Simulation summary

Formula  Symmetry  Case  Theory  Remark  Result  experiment
Al3GaN4  No. 8  -1.5% biaxial strain in the (001) plane, other dimensions held  PBE  -  electron effective mass 0.29 m0  -
OsRb2Cl3Br3  No. 42  -  PBEsol  -  total magnetic moment per atom 0.22 μ_B/atom  -
LiF  Fm-3m  -  LDA  -  cell parameter a 3.902 Å; calculated density 2.899 g/cm³; mean nearest-neighbour distance 1.951 Å; minimum Li–neighbor distance d_min 1.951 Å  a = 4.01 Å, density 2.639 g/cm³ (rock salt, X-ray)
K3TaNb2O9  P4mm  -  SevenNet-0 (machine-learned potential)  without LO-TO splitting  maximum zone-center phonon frequency (no LO-TO splitting) 842 1/cm  -
AgW3  No. 65  at 4.5 GPa  PW91  -  electronic density of states near the Fermi level (within about 0.2 eV) 0.608 states/eV per atom; average electron speed at the Fermi level 5.465 10⁵ m/s  -
cubic perovskite PbCsF3  -  +0.5% uniaxial strain along [001]  PBEsol  -  computed band-gap energy 2.51 eV  -
NiPtSi  No. 216  at 5 GPa  PET-OMat-S (machine-learned potential)  without LO-TO splitting  maximum zone-center phonon frequency (no LO-TO splitting) 277 1/cm  -
GeSb2Se4  -  two-dimensional structure  rev-vdW-DF2  doubtful  VBM depth below vacuum 5.03 eV  -
ScPb2TaO6  Amm2  -  PBE  -  E_f -2.34 eV per atom  -
rock-salt TiC  No. 225  at 8 GPa  r2SCAN  -  cell parameter a 4.291 Å; calculated density 5.033 g/cm³; mean nearest-neighbour distance 2.146 Å; smallest first-neighbour distance of carbon 2.146 Å; first-shell C bond distance (max.) 2.146 Å; ΔV/V -2.853 %  TiC (Fm-3m) at ambient pressure: a = 4.32 Å; TiC (NaCl type, Fm-3m) at ambient pressure: density 4.938 g/cm³ (theoretical (from lattice))
Sn3HfO8  No. 6  -0.8% uniaxial strain along [100]  PBE  -  V/N 18.6 Å3/atom  -
NiCoV2Si2  No. 160  -  PBEsol  -  cell parameter a 3.811 Å; lattice parameter c 18.67 Å; calculated density 5.849 g/cm³; mean nearest-neighbour distance 2.317 Å  -
defect chalcopyrite CdAl2Te4  I-4  +1.5% biaxial strain in the (001) plane  r²SCAN+rVV10  -  hole effective mass (harmonic mean over directions) 0.317 m0  -
ReTaTe4  No. 187  -  rev-vdW-DF2  -  V/N 26.1 Å3/atom  -
SnSi3C2Ge2  No. 25  +2.4% biaxial strain in the (001) plane  PW91+SOC  -  electronic density of states near the Fermi level (within about 0.2 eV) 0.212 states/eV per atom  -
Li3MoI6  Fm-3m  at 15 GPa  PET-OMat-S (machine-learned potential)  -  V/N 25.9 Å3/atom  -